First-principles data

At the GGA-PBEsol level, Nb2Co7 [C2/m] shows a lattice constant a of 4.505 Å, a lattice constant b of 7.960 Å, a lattice constant c of 6.071 Å, a density of 9.518 g/cm³, a mean distance to the nearest neighbour of 2.366 Å and a β of the conventional cell of 106.5 °. Measurements on it find a = 4.587, b = 8.151, c = 6.222 Å (synchrotron powder X-ray diffraction, on the paper's own axes). At the r²SCAN level, an atomically thin sheet of Ge3TeSeS4 (lattice fixed to that of Sn3TeSeS4) (remark: doubtful) shows a mean electron effective mass of 0.35 electron masses. According to SCAN, AuSbSe [C2/m] (remark: doubtful: it includes the strain energy of another functional's geometry) has a formation energy of -0.14 eV per atom. At the optB88-vdW level, Cs2CrBr6 [Fm-3m] (uniaxial strain ε = +3% along [110]) shows a density of states within about 0.2 eV of the Fermi level of 1.217 states/eV per atom, a spin polarisation near the Fermi level of 60.82 %, a largest spin moment on one atom of 2.511 μB, an energy relative to the unstrained cell of 1.756 meV/atom and a uniaxial stress, positive in tension of 0.570 GPa. At the PET-OMAD-S+D3(BJ) (machine-learned potential) level, ordered Mg0.25Hg0.25Zn0.5Te0.25Se0.75 [Cm] (50% unlike-species pairs, Cm ordering) shows a volume of 25.3 Å³ per atom. At the HSE level, Au2AsPS8 [P-4] (remark: doubtful: it includes the strain energy of another functional's geometry) shows a formation energy of 0.08 eV per atom. At the HISS level, YOs2GeP [I4mm] shows a density of states within about 0.2 eV of the Fermi level of 0.270 states/eV per atom. At the rMS-RPBEl level, Zr2IrRu3 [R-3m] (remark: doubtful: the average over energy may be far from the value at the Fermi level itself, and can even change the other way) shows a density of states within about 0.2 eV of the Fermi level of 1.096 states/eV per atom.